Computed values

| formula | space group | system | functional | remark | result | measured |
|---|---|---|---|---|---|---|
| Pb₂ZrTiO₆ | Amm2, No. 38 | - | SevenNet-l3i5 (machine-learned potential) | without LO-TO splitting | highest-frequency Γ mode without LO–TO splitting 776 cm-1 | - |
| LaYGa₂O₆ | P4/mmm, No. 123 | at p = 9 GPa | PET-OMat-S (machine-learned potential) | - | average volume per atom 11 Å^3/atom | - |
| TiSiO₄ | P2, No. 3 | -2.4% strain applied along the [010] axis | r2SCAN | - | average volume per atom 16 Å^3/atom | - |
| AlH₃ | R3̄c, No. 167 | (101̄0) in-plane biaxial strain of -2.25% | PET-OMAD-S (machine-learned potential) | - | strain-induced change in total energy 2.709 meV per atom; average in-plane stress (tensile positive) -2.671 GPa | - |
| WSe₃ | P4̄2₁m, No. 113 | (001) in-plane biaxial strain of +0.8% | PBE+D3(BJ) | - | strain-induced change in total energy 0.178 meV per atom; average in-plane stress (tensile positive) 0.143 GPa | - |
| SiGe₂Sb₄ | P2₁/m, No. 11 | - | rSCAN | - | density of electronic states g(E) within roughly 0.4 eV on either side of the Fermi level 0.343 states/eV per atom | - |
| NbMoN₂ | P3m1, No. 156 | - | r2SCAN | - | density of electronic states g(E) within roughly 0.2 eV on either side of the Fermi level 0.317 states/eV per atom | - |
| ScInSn | F-43m | - | PBE | doubtful: the cell is unstable against strain in DFT | elastic stiffness c11 26.98 GPa; elastic stiffness c12 52.16 GPa; elastic stiffness c44 -22.68 GPa | - |
| Li₂TaBiN₄ | C2/m, No. 12 | - | MACE-MPA-0 (machine-learned potential) | - | formation enthalpy -0.3 eV/atom | - |
| InN | - | - | revTPSS | - | average volume per atom 16 Å^3/atom | volume = 15.39 Å³/atom (diffraction) |
| Bi2Cr2Fe2O9 | P21/c | - | PBE+U | - | unit-cell parameter a 6.098 angstrom; unit-cell parameter b 8.523 angstrom; c 8.080 angstrom; β angle of the conventional unit cell 90.10 degrees | - |
| Al3B4N7 | Cm | at 6 GPa | r2SCAN+rVV10 | - | harmonic average of the effective mass of holes over crystal directions 1.107 m0 | - |
| CsGaOS | Pmm2, No. 25 | - | WC | - | average volume per atom 23 Å^3/atom | - |
| BaPbZr₂O₆ | Pmm2, No. 25 | - | PBE | - | me* 0.69 m0 | - |
| GdScO₃ | Pnma, No. 62 | (001) in-plane biaxial strain of +1% | LAK | - | largest atomic spin magnetic moment 6.707 μB | - |
| Zn₂HgSeTe₂ | P3m1, No. 156 | - | Stillinger-Weber (force field) | without LO-TO splitting | highest-frequency Γ mode without LO–TO splitting 303 cm-1 | - |
| Sn3SSeTe | Imm2 | - | PET-OMat-S (machine-learned potential) | without LO-TO splitting | highest-frequency Γ mode without LO–TO splitting 163 cm-1 | - |
| Li₂RhScO₄ | P3̄m1, No. 164 | at p = 7.5 GPa | PBEsol | - | average volume per atom 11 Å^3/atom | - |
| Ba2ZrTiO6 | P4/mmm | +3.6% shear strain between [100] and [001] | r2SCAN | - | calculated direct gap Eg,dir 2.444 eV | - |
| O3-type NaCrS₂ | - | - | PBEsol | without LO-TO splitting | highest-frequency Γ mode without LO–TO splitting 322 cm-1 | - |
| Tl2Ge2Br3I3 | Cm | - | PET-OMat-S (machine-learned potential) | - | formation enthalpy -0.7 eV/atom | - |
| MnFePt | Fmm2, No. 42 | -3% strain applied along the [001] axis | PET-OMat-S (machine-learned potential) | - | average volume per atom 14 Å^3/atom | - |
| TiTaSiGe | Pmmm, No. 47 | (001) in-plane biaxial strain of -1% | MACE-MPA-0 (machine-learned potential) | - | strain-induced change in total energy 1.638 meV per atom; average in-plane stress (tensile positive) -1.685 GPa | - |
| VNbC₂ | P6̄, No. 174 | lattice parameters set to TaNbC₂ values | PBEsol | - | calculated bandgap energy 0.0 eV | - |